{"compound": "In2Ga", "space_group": "C2/m", "method": "PBEsol", "computed band gap E_g [eV]": 0.00}
{"compound": "LaScSe2", "space_group": "P4/mmm", "method": "HSE06", "computed band gap E_g [eV]": 0.00}
{"compound": "LiBiSSe", "space_group": "R3m, No. 160", "method": "M06-2X", "computed band gap E_g [eV]": 4.32}
{"compound": "rhombohedral potassium metaniobate", "method": "PBEsol", "computed band gap E_g [eV]": 2.17}
{"compound": "Cd3Sb2S4Te2", "space_group": "R-3m, No. 166", "system": "using the Ca3Sb2S4Te2 cell parameters", "method": "r2SCAN+rVV10", "computed band gap E_g [eV]": 0.71}
{"compound": "Mg2Y2Au2AgZn", "space_group": "P-4m2, No. 115", "system": "using the Mg2Sc2Au2AgZn cell parameters", "method": "HSE06", "computed band gap E_g [eV]": 0.00}
{"compound": "Au4S4IBr3", "space_group": "P1", "method": "HSE06+D3(BJ)", "computed band gap E_g [eV]": 0.93}
{"compound": "FeIr2Cd3", "space_group": "P4/mmm, No. 123", "method": "BLYP", "remark": "not the ground state", "computed band gap E_g [eV]": 0.00}
{"compound": "SrMgIn2Zn2", "space_group": "P-3m1, No. 164", "system": "using the SrMgAg2Zn2 cell parameters", "method": "r2SCAN+rVV10", "computed band gap E_g [eV]": 0.00}
{"compound": "In2AlNP2", "space_group": "I-4m2, No. 119", "method": "SCAN+rVV10", "computed band gap E_g [eV]": 0.36}
{"compound": "TaNbMo2", "space_group": "F-43m, No. 216", "method": "HSEsol+SOC", "computed band gap E_g [eV]": 0.00}
{"compound": "Cs2CaMgI2Br4", "space_group": "I4/mmm, No. 139", "method": "r2SCAN+SOC", "computed band gap E_g [eV]": 4.06}
{"compound": "BTe", "space_group": "R-3m", "method": "HSE06+D3(BJ)", "computed band gap E_g [eV]": 2.09}
{"compound": "YVS4", "space_group": "I41/a, No. 88", "method": "PBEsol", "computed band gap E_g [eV]": 0.39}
{"compound": "Cd2SSe", "space_group": "R3m, No. 160", "system": "under biaxial strain of +3% in the (0001) plane", "method": "HSEsol", "computed band gap E_g [eV]": 1.42}
{"compound": "In4GaP3Sb2", "space_group": "Imm2", "method": "HISS", "computed band gap E_g [eV]": 0.72}
{"compound": "copper germanium sulphide", "space_group": "P31m, No. 157", "system": "using the Cu2GeSe3 cell parameters", "method": "HSE12s", "computed band gap E_g [eV]": 0.00, "experiment": "unstrained Cu2GeS3 (Cc): band gap = 1.65 eV (powder, 295 K, quantum-efficiency edge)"}
{"compound": "akimotoite (MgSiO3)", "space_group": "R-3", "method": "HSE06@PBE", "computed band gap E_g [eV]": 8.00, "experiment": "MgSiO3 (enstatite, Pbca): band gap = 8.8 eV (300 K, normal-incidence specular reflectance)"}
{"compound": "Ta2NbSi3C6", "space_group": "P3m1, No. 156", "method": "HSE12s", "computed band gap E_g [eV]": 0.00}
{"compound": "W2Se3Te", "space_group": "P3m1, No. 156", "system": "under biaxial strain of +1.5% in the (0001) plane", "method": "mBJ", "computed band gap E_g [eV]": 0.68}
{"compound": "Zr2N2Te", "space_group": "P63/mmc, No. 194", "system": "under 15 GPa pressure", "method": "revTPSS", "computed band gap E_g [eV]": 0.00}
{"compound": "BaGeP2Se8", "space_group": "C2/m, No. 12", "method": "HSE06", "computed band gap E_g [eV]": 0.00}
{"compound": "Sc4CS3", "space_group": "I4/mmm, No. 139", "method": "HSE06", "computed band gap E_g [eV]": 0.00}
{"compound": "In3AlAs2Sb2", "space_group": "Pmm2", "system": "+1% uniaxial strain along [010]", "method": "evGW@r2SCAN", "computed band gap E_g [eV]": 0.51}
{"compound": "GaB2NAs2", "space_group": "P3m1, No. 156", "system": "under 3 GPa pressure", "method": "HSE06", "computed band gap E_g [eV]": 0.95}
{"compound": "Ca6GeO8", "space_group": "Fm-3m, No. 225", "method": "r2SCAN", "computed band gap E_g [eV]": 3.24}
{"compound": "Rh2NiZn4", "space_group": "I4/mmm, No. 139", "method": "HSE06", "computed band gap E_g [eV]": 0.00}
{"compound": "tetragonal CsAgCl2", "method": "HSE06", "computed band gap E_g [eV]": 3.68, "experiment": "CsAgCl2 (Cmcm): optical gap = 4.38 eV (powder, indirect, microcrystals grown with NaCl additive (Na/Ag = 0.5), Tauc plot)"}
{"compound": "Pd8Si3Ge", "space_group": "I4mm, No. 107", "method": "r2SCAN+SOC", "computed band gap E_g [eV]": 0.00}
{"compound": "Mo2Rh", "space_group": "I4/mmm, No. 139", "method": "r2SCAN", "computed band gap E_g [eV]": 0.00}
{"compound": "barium yttrium tantalate", "space_group": "C2/m, No. 12", "method": "SCAN", "computed band gap E_g [eV]": 4.07, "experiment": "Ba2YTaO6 (Fm-3m): band gap = 4.6 eV (powder, diffuse reflectance)"}
{"compound": "Zr2NiIn", "space_group": "P4/mmm, No. 123", "method": "optB86b-vdW", "computed band gap E_g [eV]": 0.00}